crystal, symmetry, functional, calculated widest gap near the Fermi level [eV], calculated gap between filled and empty levels [eV], lab value
ZrSSe, P3m1, HSE06+D3(BJ), 0.950, 0.950, "ZrSSe (alloy, P-3m1): band gap = 1.32 eV (optical absorption)"